CsCl-type LaZn (space group Pm-3m, no. 221)
functional: PBE+D3(BJ)
formation energy per atom: -0.30 eV per atom
experiment: formation enthalpy -59.99 kJ/mol (powder, 298 K, solution calorimetry in liquid tin)

BPS4 (space group I-4)
functional: BLYP
calculated energy gap: 2.14 eV
experiment: BPS4 (alloy, Ibam): band gap 3.3 eV (UV-vis-NIR spectroscopy)

Mg3STe2 (space group I-4m2, no. 119)
functional: PBEsol
remark: doubtful
hole conductivity effective mass (directional harmonic mean): 0.458 m_e

tetragonal BaO2, +4.5% [110]/[001] shear strain
functional: PBEsol
remark: without LO-TO splitting
maximum zone-center phonon frequency (no LO-TO splitting): 915 1/cm
experiment: unstrained BaO2 (I4/mmm): highest zone-centre phonon 843 cm⁻¹ (powder, Raman)

β-PdCu, under biaxial strain of -1.5% in the (110) plane
functional: PBEsol
total EPC strength λ: 0.124
300 K electron mean free path: 27.12 nm

Zr4C3N (space group Pm-3m, no. 221)
functional: PBEsol
average DOS within approximately ±0.4 eV of the Fermi level: 0.201 states/eV per atom
Voigt–Reuss–Hill shear modulus: 183.0 GPa
isotropic Young's modulus in the Voigt–Reuss–Hill (VRH) scheme: 439.8 GPa
ω_max(Γ) of the simulation cell: 545.1 1/cm
enthalpy of mixing ΔH_mix from the Fm-3m end members ZrC and ZrN: -39.84 meV/atom
polycrystalline Poisson's ratio ν (Hill average): 0.201

AlB2-type HfB2, pressure: 5 GPa
functional: PET-OMAD-S (machine-learned potential)
mean atomic volume: 9.5 Å³ per atom
experiment: HfB2 (P6/mmm) at ambient pressure: volume 9.90 Å³/atom (diffraction)

HfSiS4 (space group I4_1/amd, no. 141)
functional: MACE-MPA-0 (machine-learned potential)
Voigt–Reuss–Hill shear modulus: 30.10 GPa
isotropic Young's modulus in the Voigt–Reuss–Hill (VRH) scheme: 80.26 GPa
elastic stiffness c11: 112.4 GPa
elastic stiffness c12: 37.72 GPa
elastic stiffness c13: 71.79 GPa
elastic stiffness c33: 182.3 GPa

ScGaAl2N4 (space group P4mm, no. 99)
functional: PBEsol
unit-cell parameter a: 3.001 Å
unit-cell parameter c: 8.356 Å
D_calc: 4.958 g/cc
avg. NN distance rNN: 2.014 Å
shortest center-to-vertex distance in the Sc coordination polyhedron: 2.123 Å
maximum first-shell bond length around scandium: 2.227 Å

Sr2ClF3 (space group Pn-3m, no. 224)
functional: LDA
calculated energy gap: 5.70 eV

ZrTaCu2 (space group P-6m2, no. 187)
functional: r²SCAN+SOC
mean atomic volume: 16.2 Å³ per atom

WTaC2 (space group Imm2, no. 44)
functional: PBEsol
electrical resistivity at 300 K: 31.2 uOhm cm

2H-SiC, under biaxial strain of -1.6% in the (11-20) plane
functional: PBE0
calculated min. direct gap: 5.680 eV
experiment: unstrained SiC (cubic, F-43m): smallest direct gap 6.0 eV (300 K)

Ir2CS (space group P63/mmc)
functional: PBEsol
formation energy per atom: 0.70 eV per atom

NaCl, under biaxial strain of +1.5% in the (001) plane
functional: LDA
mean atomic volume: 21.1 Å³ per atom
experiment: unstrained NaCl (Fm-3m): volume 22.43 Å³/atom (diffraction)

alpha-NbPd3
functional: PET-OMat-S (machine-learned potential)
mean atomic volume: 15.7 Å³ per atom
experiment: volume 15.01 Å³/atom (diffraction)

cubic perovskite LiBaF3, +3% [001] uniaxial strain, lateral dimensions fixed
functional: r²SCAN
calculated energy gap: 7.27 eV
experiment: unstrained LiBaF3 (Pm-3m): band gap 9.8 eV

hexagonal Li3Sb
functional: PET-OMAD-S (machine-learned potential)
Voigt–Reuss–Hill shear modulus: 23.10 GPa
isotropic Young's modulus in the Voigt–Reuss–Hill (VRH) scheme: 54.62 GPa
elastic stiffness c11: 73.63 GPa
elastic stiffness c12: 15.42 GPa
elastic stiffness c13: 1.56 GPa
elastic stiffness c33: 74.22 GPa

GaBP2 (space group P3m1, no. 156)
functional: PBEsol
remark: doubtful: the gap is so narrow that the bands may be inverted
average electron effective mass: 0.32 m_e

Ir
functional: PBEsol
elastic stiffness c44: 284.4 GPa
direction-averaged Drude plasma frequency: 10.74 eV
product of resistivity and electron mean free path, averaged over directions: 3.674 10⁻¹⁶ Ω m²
polycrystalline Poisson's ratio ν (Hill average): 0.240
vL (polycrystal): 5.606 km s⁻¹
transverse acoustic velocity vT in polycrystalline form: 3.280 km s⁻¹
experiment: C44 256 GPa (fcc, 298 K), Poisson's ratio 0.26, longitudinal speed of sound 5380 m/s, or 5.38 km/s (fcc, 293 K), transverse speed of sound 3042 m/s (polycrystal, 293 K); Ir (Fm-3m): product of resistivity and mean free path 3.8 10⁻¹⁶ Ω m² (film, 295 K, by Fuchs' model, Fuchs-Sondheimer fit of resistivity against thickness)

ordered ZnS0.5Te0.5 (space group P-4m2, no. 115), under biaxial strain of +1.2% in the (001) plane
functional: PBEsol
average electron effective mass: 0.12 m_e

ZrSiC2 (space group P3m1, no. 156)
functional: LDA
mean atomic volume: 12.8 Å³ per atom

D022 TaAl3 (space group I4/mmm), at 6 GPa
functional: AM05
average DOS within approximately ±0.2 eV of the Fermi level: 0.146 states/eV per atom

t-ZrO2, under biaxial strain of +1% in the (001) plane
functional: PBEsol
frequency of the lowest Γ-point optical mode (negative values denote imaginary frequencies): 93.07 1/cm
average lattice thermal conductivity at 300 K: 4.243 W/mK
lattice contribution to the thermal conductivity normal to the c axis at 300 K: 4.597 W/mK
lattice thermal conductivity in the c direction at 300 K: 3.536 W/mK
mean κ_lat of the monoisotopic crystal at T = 300 K: 4.253 W/mK
experiment: unstrained ZrO2 (P42/nmc): thermal conductivity 2.3 W/(m K) (TZP ceramic); unstrained ZrO2 (tetragonal, P42/nmc): thermal conductivity 2.5 W/(m K) (ceramic, 293 K, Y2O3-stabilised (Y-TZP))